crystal; space group; system; functional; remark; result; observed
AlGaN2; P3m1; -; HSE06@PBE; -; "calculated largest Eg near the Fermi energy 4.224 eV; calculated E_LUMO − E_HOMO 4.224 eV"; -
MoSe7TeW3; P3m1; neutral Se vacancy (site 6 of 7), relative to the pure elements, supercell of 36 atoms; PBE; doubtful: it includes the strain energy of another functional's geometry; formation energy 2.72 eV; -
BiSbSe2Te; R3m; 2D slab, thickness 1 layer; HSE06@PBE; -; electron affinity (EA) 4.47 eV; -
W5S6Se4; Cm; -; LDA; -; calculated minimum vertical band gap 1.676 eV; -
F2LaN2V; Imma; (110)-oriented surface, t_film = 5.3 Å; PW91; -; ionization potential 5.24 eV; -
GePt4Si; C2/m; -; PBE; -; formation energy -0.54 eV per atom; -
AlAs2In3P2; Cm; -; PBEsol; -; calculated band-gap energy 0.53 eV; -
GeO4Si; P-421m; (001)-oriented surface, t_film = 11.2 Å; GLLB-SC; -; calculated band-gap energy 3.33 eV; -
GeN2OSi; P21; -; PBE0@PBE; -; calculated minimum vertical band gap 6.039 eV; -
yttrium oxyiodide; -; Cl substitutional on O in a sheet, 1 in every 8 substituted; PBE; doubtful; "total spin magnetic moment of the cell 0.017 μB; largest on-site spin moment 0.001 μB"; -
Fe2Hf; Fd-3m; -; WC; -; "density of states N(E) averaged over approximately EF ± 0.4 eV 0.905 states/eV per atom; spin polarization ratio near the Fermi energy -8.74 %; largest on-site spin moment 1.734 μB"; -
BiLi2NbO6; R-3; (11-20)-oriented surface, t_film = 7.9 Å; PBEsol; doubtful: it includes the strain energy of another functional's geometry; E_surf 1.07 J/m2; -
In2SSe; P63mc; 2D slab, thickness 1 layer; HSE06@PBE; -; calculated band-gap energy 2.46 eV; -
dicalcium nitride; R-3m; (11-20)-oriented surface, t_film = 8.9 Å; LDA; -; density of states N(E) averaged over approximately EF ± 0.2 eV 0.332 states/eV per atom; -
Mo2SSe3; Pmn21; -; PET-OMAD-S+D3(BJ) (machine-learned potential); -; formation energy -0.80 eV per atom; -
beta-GaS; P63/mmc; -; revPBE+D3(BJ); -; calculated band-gap energy 1.44 eV; band gap = 2.59 eV (beta polytype, hexagonal, 77 K)
Be3S2Se2Zn; R3m; (11-20)-oriented surface, t_film = 3.6 Å; PBEsol; -; "average distance from each atom to its closest neighbor 2.085 Å; separation of the film's two opposite outermost atomic planes 2.694 Å; shortest interatomic distance 1.995 Å"; -
GST124; R3m; neutral O interstitial, relative to the pure elements, supercell of 28 atoms; PBE; doubtful: it includes the strain energy of another functional's geometry; formation energy -0.58 eV; -
S3SeZn4; P-43m; -; PBEsol+D3(BJ); -; bulk elastic modulus 80 GPa; -
BLaN2; P-1; C substitutional on N (site 5 of 6), 1 in every 12 substituted; PBE0@PBE; -; "calculated E_LUMO − E_HOMO 2.322 eV; total spin magnetic moment of the cell 1 μB; largest on-site spin moment 0.202 μB"; -
Fe2AlB2; Cmmm; (100) surface, 7.2 Å film; PBEsol; -; workfunction 4.93 eV; -
lutetium trifluoride; P-3m1; (10-10)-oriented surface, t_film = 13.4 Å; LAK; -; electron affinity (EA) 2.08 eV; -
Cu2Ni; Fm-3m; -; r2SCAN; doubtful: it includes the strain energy of another functional's geometry; formation energy 0.49 eV per atom; -
Ag2BiO3; Pc; neutral Bi vacancy (site 2 of 2), 24-atom cell; PBEsol; -; "average outward breathing displacement of the defect's nearest neighbours 0.545 Å; largest displacement of a host atom 1.250 Å"; -